DFT results

Ge2SbGaS5 in P3m1, no. 156
functional: LDA
volume per atom: 19 Å^3/atom

nickel monosilicide in F-43m, no. 216, P = 12 GPa
functional: r2SCAN
volume per atom: 15 Å^3/atom
observed: NiSi (Pnma) at ambient pressure: volume = 12.10 Å³/atom (diffraction)